Computed values

[HSE12s] cubic MnGa12 (Im-3), (001) slab, 7.5 Å film: magnetic moment = 0.26 μB per atom
[rMS-RPBEl] rhombohedral Mg4NiAu2 (R-3m), (10-10) slab, 3.9 Å film: density of states within about 0.2 eV of the Fermi level = 0.453 states/eV per atom
[SevenNet-0+D3(BJ) (machine-learned potential)] hexagonal Ta3VN4 (P-6m2), (11-20) slab, 7.2 Å film: surface energy = 2.74 J/m²
[r²SCAN] In2AlAs3 (Imm2), (010) surface, 6.3 Å film: mean distance to the nearest neighbour = 2.539 Å, distance between the film's outermost nuclei = 4.503 Å, shortest distance between two atoms = 2.503 Å
[r²SCAN+SOC] hexagonal YAlSi (P-62m), (10-10) slab, 12.1 Å film: density of states within about 0.2 eV of the Fermi level = 0.581 states/eV per atom
[r²SCAN] orthorhombic ZrSnS4 (Imma), (110) slab, 10.3 Å film: electron affinity = 5.05 eV
[r²SCAN] hexagonal Nb4SnC2P (P-6m2), Sn-site Al (Al_Sn), 1 in 4: substitution energy = -0.26 eV
[HSE03] AgCu3, thin film exposing the (110) face, about 8 Å thick ({100} on the underlying cubic axes), with Pt for the outermost Ag: work function = 4.71 eV
[vdW-DF-cx] orthorhombic PtAu3 (Pmm2): density of states within about 0.4 eV of the Fermi level = 0.460 states/eV per atom
[MS-B86bl] triclinic Sb2SnTe3Se2 (P1) (remark: doubtful: it includes the strain energy of another functional's geometry): formation energy = -0.09 eV per atom
[HSE06] BaAg2GaGe, thin film exposing the (100) face, about 9 Å thick (on the ordered crystal's own axes): work function = 3.58 eV
[r²SCAN+rVV10] BeTlBr3 (C2/m), (001) surface, 10.8 Å film: ionization energy = 6.85 eV
[HSE06] monoclinic Cd3Zn3S4Se2 (C2), (100) slab, 6.0 Å film: electron affinity = 3.54 eV
[PBEsol] rhombohedral MnPt2Al4 (R-3m), neutral Mn-on-Al antisite (Mn_Al) (11-fold site), 28-atom cell: density of states within about 0.4 eV of the Fermi level = 0.573 states/eV per atom, spin polarisation near the Fermi level = -54.20 %, net spin moment of the cell = 12.99 μB, largest spin moment on one atom = 3.518 μB
[HSE06] rhombohedral BaAgZn2 (R3m), (11-20) slab, 4.5 Å film: calculated band gap = 0.00 eV
[HSE06] monoclinic Hf4Zr3N7 (C2/m), neutral Zr vacancy (V_Zr) (site 1 of 2), 42-atom cell: density of states within about 0.4 eV of the Fermi level = 0.244 states/eV per atom
[DD-RSH-CAM] monoclinic ordered GeS0.25Se0.75 (Pc): calculated widest gap near the Fermi level = 1.403 eV, calculated gap between filled and empty levels = 1.403 eV; vs experiment: GeS0.25Se0.75 (alloy, Pnma): band gap 1.27 eV (nanostructure, diffuse reflectance)
[PBEsol] rhombohedral V2Pd2C (R-3m), (10-11) slab, 4.9 Å film: surface energy = 2.25 J/m²
[r²SCAN+rVV10] orthorhombic YScIr (Pnma), (001) slab, 8.6 Å film: work function = 3.11 eV
[r²SCAN] Sn3Ge2 (I-4m2), neutral Sn vacancy (site 1 of 3), 30-atom cell: mean outward shift of the defect site's first shell of neighbours = -0.375 Å, largest shift of a host atom = 0.525 Å
[r²SCAN] tetragonal ordered In0.8Al0.2As (I-4), (100) slab, 14.2 Å film: calculated band gap = 1.08 eV
[PBEsol] tetragonal SrNbIr (P4/nmm), (100) slab, 11.3 Å film: work function = 3.27 eV
[HSE06] hexagonal CaAg6Ga4 (P-6m2), Ga-site Zn (Zn_Ga) (10-fold site), 12.5% Zn: density of states within about 0.4 eV of the Fermi level = 0.298 states/eV per atom
[r²SCAN+SOC] tetragonal Ru4RhAl5 (P4/mmm), (110) slab, 8.4 Å film: work function = 4.78 eV